We ran DD-PBE0 on GaFrS2 (C2/c) and found that its computed energy gap is 5.0 eV.
In the lab, AlP (F-43m) at ambient pressure shows a band gap of 2.45 eV (300 K, indirect absorption edge). When NiAs-type AlP (P6_3/mmc) (external pressure of 8 GPa) is calculated with DFT-HSE06, the computed energy gap is 0.0 eV.
When B2CSe (I-42d) is calculated with DFT (LDA), the computed energy gap is 0.6 eV.
We ran optB88-vdW on CoFe2Ge (P4/mmm) ((100) in-plane biaxial strain of -0.5%) and found that its computed energy gap is 0.0 eV.